Computed values

According to HSE, a 2D sheet of ordered Cd<sub>0.5</sub>Zn<sub>0.5</sub>Br<sub>2</sub> has a calculated lowest direct bandgap of 4.545 eV.
At the GFN1-xTB (tight binding) level, Al<sub>4</sub>PAs<sub>2</sub>Sb (Pmm2) (+2.4% uniaxial strain along [100], other dimensions held) shows an energy relative to the unstrained structure of 4.392 meV/atom and a longitudinal stress in uniaxial tension (+) or compression (−) of 2.535 GPa.
At the LDA level, GaAl<sub>6</sub>N<sub>7</sub> (R3m) (-3% biaxial strain in the (0001) plane) shows a reciprocal of the direction-averaged inverse hole effective mass of 0.714 m₀.
When unstrained CdSnO3 (ilmenite, R-3) is measured, the band gap is 3.07 eV. According to PBE0@PBE, ilmenite cadmium metastannate (+3% uniaxial strain along [0001]) has a calculated band gap of 3.52 eV.
As measured, Ba2CoSe2O6Cl2 (Pnnm) has a volume of 17.72 Å³/atom (293 K, diffraction). At the MACE-MPA-0 (machine-learned potential) level, Ba<sub>2</sub>CoSe<sub>2</sub>O<sub>6</sub>Cl<sub>2</sub> (Pnnm) shows an atomic volume of 18.7 Å³ per atom.
According to AM05, Hf<sub>2</sub>Ag (I4/mmm) has a minimum optical phonon frequency ω<sub>min</sub> at the Γ point (imaginary modes negative) of 113.5 cm^-1.
According to GGA-PBEsol, Cs2LiCoF6 (R-3m) (+2% biaxial strain in the (0001) plane) has a cell length a of 6.219 Å, a cell length c of 28.66 Å, a theoretical density of 4.626 g/cm^3, a mean NN distance of 2.179 Å, a smallest first-neighbour distance of cesium of 3.040 Å and a largest Cs–ligand distance in the first coordination shell of 3.130 Å.
At the GGA-PBE level, ZrAlN (P31m) (on the lattice of TiAlN) shows a mean NN distance of 2.027 Å and an avg. NN distance at the Zr site (3 neighbors) of 2.269 Å.
According to PET-OMat-S+D3(BJ) (machine-learned potential), InGaSeTe (R3m) (+2.4% biaxial strain in the (0001) plane) has a minimum optical phonon frequency ω<sub>min</sub> at the Γ point (imaginary modes negative) of 39.26 cm^-1.
Experimentally, K (Im-3m) has a volume of 72.23 Å³/atom (78 K, diffraction). At the GGA-PBE level, K (elemental potassium) (Im-3m) shows an atomic volume of 73.1 Å³ per atom.
According to LDA, Ru<sub>2</sub>Co<sub>3</sub>Si<sub>10</sub> (I4/mmm) has a DOS within ~0.4 eV of E<sub>F</sub> of 0.402 states/eV per atom.
At the EAM (force field) level, Fe<sub>7</sub>Co (Im-3m) shows an atomic volume of 11.6 Å³ per atom.
At the LDA level, ordered Mg<sub>0.2</sub>Cd<sub>0.8</sub>Te (Imm2) shows a reciprocal of the direction-averaged inverse hole effective mass of 0.159 m₀.
At the GGA-PBEsol level, PbHf3Se8 (Cmmm) (-1.5% uniaxial strain along [010]) shows a largest Hf–ligand distance in the first coordination shell of 2.690 Å and a mean ε<sub>trans</sub> of 0.330 %.
At the GGA-PBEsol level, Ba<sub>3</sub>ZrNb<sub>2</sub>O<sub>9</sub> (P4/mmm) shows a ΔE<sub>f</sub> of -3.14 eV per atom.
At the GGA-PBEsol level, Ga<sub>2</sub>InP<sub>3</sub> (P3m1) (-2.25% biaxial strain in the (0001) plane) shows a reciprocal of the direction-averaged inverse hole effective mass of 0.220 m₀.
At the rev-vdW-DF2 level, MgSnO<sub>2</sub> (P4mm) shows a ΔE<sub>f</sub> of -1.95 eV per atom.
At the PBE+D3(BJ) level, ZrS3 (P21/m) shows an atomic volume of 20.2 Å³ per atom.
At the LDA level, SiC<sub>7</sub> (P-43m) shows a calculated band gap of 2.98 eV.
According to PET-OMat-S (machine-learned potential), MnFe<sub>2</sub>PdNi<sub>8</sub> (P4mm) (-0.75% uniaxial strain along [001]) has an energy relative to the unstrained structure of 0.284 meV/atom and a longitudinal stress in uniaxial tension (+) or compression (−) of -1.014 GPa.
According to GGA-PBE, Pd<sub>2</sub>NiSi<sub>6</sub> (Immm) has an atomic volume of 15.4 Å³ per atom.
At the LDA level, ScGa<sub>2</sub>PO<sub>7</sub> (Cm) (-0.75% uniaxial strain along [010]) (remark: doubtful) shows a reciprocal of the direction-averaged inverse hole effective mass of 5.896 m₀.
According to GGA-PBEsol, Bi<sub>2</sub>IrAlO<sub>6</sub> (P4/mmm) has a minimum optical phonon frequency ω<sub>min</sub> at the Γ point (imaginary modes negative) of -320.2 cm^-1.
At the PBEsol+D3 level, GaBAs<sub>2</sub> (R3m) shows a calculated band gap of 0.47 eV.
At the PET-MAD-S 1.6+D3(BJ) (machine-learned potential) level, In5Ga3Se6S2 (P3m1) (+0.8% uniaxial strain along [0001]) shows an energy relative to the unstrained structure of 0.206 meV/atom and a longitudinal stress in uniaxial tension (+) or compression (−) of 0.301 GPa.
At the PET-OMAD-S (machine-learned potential) level, NbW<sub>2</sub>Si<sub>6</sub> (C222) (+3% uniaxial strain along [100]) shows an atomic volume of 13.9 Å³ per atom.
At the GGA-PBEsol level, GaBAsSb (P3m1) shows a C44 of -17.83 GPa.
At the GGA-PBE level, hexagonal silver nickel oxide (P6<sub>3</sub>/mmc) shows a minimum optical phonon frequency ω<sub>min</sub> at the Γ point (imaginary modes negative) of 42.28 cm^-1.
At the PET-MAD-S 1.6 (machine-learned potential) level, TiMoN<sub>2</sub> (Pmm2) shows an incompressibility of 251 GPa.
According to GGA-PBEsol, Hf4CrN5 (I4/m) has a cell length a of 6.986 Å, a cell length c of 4.460 Å, a theoretical density of 12.76 g/cm^3, a mean NN distance of 2.176 Å, a smallest first-neighbour distance of hafnium of 2.169 Å and a largest Hf–ligand distance in the first coordination shell of 2.275 Å.
In the lab, ScCrO3 (Pnma) shows an ordered moment of 2.7 μB (for Cr, 1.5 K, neutron powder diffraction). According to GGA-PBE, ScCrO<sub>3</sub> (scandium chromite) (R3c) has a largest atomic spin magnetic moment of 2.385 μB.
In the lab, CsCl (Pm-3m) shows a highest zone-centre phonon of 101 cm⁻¹ (film, far-infrared transmission). At the r²SCAN level, rock salt caesium chloride (remark: without LO-TO splitting) shows a highest-frequency Γ mode without LO–TO splitting of 102 cm^-1.